DFT results

Cl$_4$Pb$_5$Si$_2$Sr in C2/m, no. 12; HISS; volume per atom: 31.4 Å³/atom
TaGe2 in I4/mcm; PET-OMat-S (machine-learned potential); volume per atom: 18.3 Å³/atom [measured: TaGe2 (P6222): volume = 15.79 Å³/atom (diffraction)]
NbS in P$\bar{6}$m2, no. 187, -2% biaxial strain in the (10-10) plane; SevenNet-0 (machine-learned potential); volume per atom: 15.6 Å³/atom [measured: unstrained NbS (P-6m2): volume = 15.55 Å³/atom (diffraction)]
Cu$_2$LiSi in Fm$\bar{3}$m, no. 225, at 20 GPa; PBEsol; volume per atom: 10.1 Å³/atom [measured: Cu2LiSi (Fm-3m) at ambient pressure: volume = 12.04 Å³/atom (diffraction)]
AlS$_6$Sb$_2$Sc in R3m, no. 160; r2SCAN+D3(BJ); volume per atom: 22.0 Å³/atom
S$_2$Sn in Fd$\bar{3}$m, no. 227, -1.2% uniaxial strain along [001]; PBEsol; volume per atom: 23.1 Å³/atom
P-AlCTi$_3$, +2.25% uniaxial strain along [110]; optB88-vdW; volume per atom: 14.7 Å³/atom
ordered In$_{0.5}$Al$_{0.5}$As$_{0.5}$Sb$_{0.5}$ in Pmm2, no. 25, -1.2% uniaxial strain along [010]; HISS+SOC; volume per atom: 28.0 Å³/atom